First-principles data

r2SCAN predicts that CoNd3Ge2 (space group Pnma) (remark: 4f moments left out) has a largest atomic moment of 1.38 μB, a magnetisation of 0.01 T, a size of the spin polarisation at Fermi level of 67 % and a lead of parallel spins over the best other order of 12 meV per magnetic atom.
r2SCAN gives CoZn (space group P4/mmm) a largest atomic moment of 1.82 μB, a magnetisation of 0.00 T, a size of the spin polarisation at Fermi level of 0.00 % and a lead of parallel spins over the best other order of -34 meV per magnetic atom.
r²SCAN+U+rVV10 predicts that V2Al4O9 (space group P-3c1) has a largest atomic moment of 1.52 μB, a magnetisation of 0.00 T and a lead of parallel spins over the best other order of -2 meV per magnetic atom.
r2SCAN predicts that MnBa2TeO6 (space group Fm-3m) has a largest atomic moment of 4.13 μB, a magnetisation of 0.00 T and a lead of parallel spins over the best other order of -52 meV per magnetic atom. When it is measured, the ordered moment is 4.34 μB (for Mn, 2.1 K, neutron powder diffraction).